In5AuS8 (F-43m) by PET-MAD-S 1.6 (machine-learned potential) → aggregate compressional wave velocity V_P 4.367 km/s, S-wave velocity of the polycrystalline material 2.015 km/s, elastic Debye temperature θ_D 238.3 K
MoTaN2 (P-6m2) by SevenNet-0 (machine-learned potential) (remark: doubtful: it relaxed to a cell whose proportions differ from the given one's by over 8%) → softest optical mode frequency at q = 0 (negative if unstable) 52.32 cm-1
Pt3W (I4/mmm), -1.5% equibiaxial strain in (001) by DFT (PBE) (remark: without LO-TO splitting) → highest Γ-point phonon frequency 191 cm-1
cubic strontium dichloride, initial structure: fluorite by SevenNet-l3i5 (machine-learned potential) → volume per atom 29.1 Å3/atom [measured: volume 28.30 Å³/atom (diffraction)]
NbTaK2O6 (Amm2) by LAK → volume per atom 13.2 Å3/atom
TiSi3C4 (P3m1) by DFT (LDA) → formation energy per atom -0.16 eV atom⁻¹
HfSiO (P4/nmm) by LDA (VWN) (remark: doubtful) → N(E) within ~0.2 eV of E_F 0.152 states/eV per atom
Pd3Ge2 (P-6m2) by DFT (LDA) (remark: doubtful: it includes the strain energy of another functional's geometry) → formation energy per atom -0.33 eV atom⁻¹
cubic perovskite strontium tin oxide by PET-OMAD-S (machine-learned potential) → isotropic shear modulus μ (Hill approximation) 91.73 GPa, VRH Young's modulus 229.3 GPa, single-crystal elastic constant C11 302.2 GPa, single-crystal elastic constant C12 78.01 GPa, single-crystal elastic constant C44 80.21 GPa, ν_VRH 0.250
Ga2AlN3 (Cm) by MS2 (remark: doubtful: it includes the strain energy of another functional's geometry) → total energy with respect to the Imm2-ordered phase 3.802 meV atom⁻¹
MnFe2Pt4Ni5 (Pmmm) by DFT (PBEsol) → volume per atom 12.4 Å3/atom
hcp iridium, P = 5 GPa by DFT (r2SCAN) → volume per atom 14.2 Å3/atom [measured: Ir (Fm-3m) at ambient pressure: volume 14.15 Å³/atom (diffraction)]
TaNbSb2 (Imm2) by PET-MAD-S 1.6 (machine-learned potential) → isotropic shear modulus μ (Hill approximation) 54.38 GPa, VRH Young's modulus 141.7 GPa, ν_VRH 0.302, aggregate compressional wave velocity V_P 4.374 km/s, S-wave velocity of the polycrystalline material 2.328 km/s, elastic Debye temperature θ_D 278.9 K
Mn2SSe (P-6m2), at 20 GPa by PET-OMat-S (machine-learned potential) → volume per atom 12.4 Å3/atom
PbSiGe2 (P3m1), -1.5% uniaxial strain along [0001] by SevenNet-0 (machine-learned potential) → volume per atom 27.6 Å3/atom
BiTaO4 (bismuth orthotantalate) (Cmc21), +0.75% [100] uniaxial strain by DFT (PBE) → unit-cell parameter a 3.974 Å, lattice constant b 15.47 Å, c-axis length 5.681 Å, mass per unit volume 8.633 g cm⁻³, mean nearest-neighbor separation 2.040 Å, minimum first-shell distance around O 1.895 Å [measured: unstrained BiTaO4 (phase not stated): density 9.149 g/cm³ (from XRD lattice parameters)]